First-principles data

| Crystal | Space group | Case | observed | Functional | Volume [A^3/atom] |
|---|---|---|---|---|---|
| GaBiO<sub>3</sub> | Pcca | - | - | DFT-PBEsol | 13.8 |
| Ga2AsSb | I-42d | - | - | DFT (LDA) | 24.8 |
| GaIn<sub>2</sub>TeSe<sub>2</sub> | P3m1 | -0.8% uniaxial strain parallel to [11-20] | - | PET-OMAD-S+D3(BJ) (machine-learned potential) | 27.4 |
| wurtzite cadmium(II) sulfide | - | +1% uniaxial strain parallel to [11-20] | unstrained CdS (P63mc): volume 25.12 Å³/atom (diffraction) | DFT-PBEsol | 24.9 |
| IrNbTi<sub>2</sub> | P4<sub>2</sub>/mmc | - | - | DFT-PBEsol | 15.7 |
| AgF<sub>2</sub> (argentic fluoride) | P2<sub>1</sub>/c | biaxially strained by +0.5% in the (001) plane | unstrained AgF2 (Pbca): volume 13.59 Å³/atom (diffraction) | DFT-PBEsol | 15.0 |
| In<sub>3</sub>AuCu<sub>2</sub>Pd<sub>3</sub>Hf<sub>3</sub> | Imm2 | - | - | PET-OMAD-S (machine-learned potential) | 17.0 |
| Sc2SbO2 | I4/mmm | - | - | DFT-r2SCAN | 16.5 |
| trigonal CsIrS2 | P-3m1 | - | - | DFT (LDA) | 21.5 |
| PbZnCu<sub>2</sub>S<sub>4</sub> | I-42m | - | - | DFT-r2SCAN | 20.7 |
| Sn<sub>2</sub>VS<sub>2</sub>Se<sub>4</sub> | P3m1 | - | - | r²SCAN+rVV10 | 23.5 |
| TaNbAsP3 | Cm | - | - | SOGGA | 15.9 |
| CoPt3Al4 | R3 | - | - | DFT-r2SCAN | 13.9 |
| MnRu2Bi | Immm | - | - | HSE12s | 15.8 |
| CrAlH6 | R-3 | - | - | PET-OMat-S (machine-learned potential) | 8.7 |
| CdCaK<sub>2</sub>Sb<sub>2</sub> | P-4m2 | - | - | DFT-HSE06 | 35.0 |
| Al<sub>4</sub>Co<sub>3</sub>Ir | P4/mmm | - | - | DFT-HSE06 | 11.7 |
| Au<sub>3</sub>Ca<sub>2</sub>Si | Pmm2 | - | - | PET-OMAD-S (machine-learned potential) | 21.0 |
| HfCuP<sub>2</sub> | P4/nmm | - | - | DFT (LDA) | 14.1 |
| Al<sub>2</sub>VTi<sub>3</sub>C<sub>2</sub> | P3m1 | - | - | DFT-r2SCAN | 13.3 |
| hexagonal magnesium diboride | - | - | volume 9.68 Å³/atom (diffraction) | BEEF-vdW | 9.6 |
| Pd<sub>4</sub>NbTi | Cmmm | - | - | DFT-r2SCAN | 15.6 |
| Ga<sub>2</sub>InSb<sub>3</sub> | I-4m2 | - | - | DFT-r2SCAN | 30.9 |
| Be<sub>3</sub>Mg<sub>2</sub>S<sub>4</sub>Se | Imm2 | - | - | PET-MAD-S 1.6 (machine-learned potential) | 18.1 |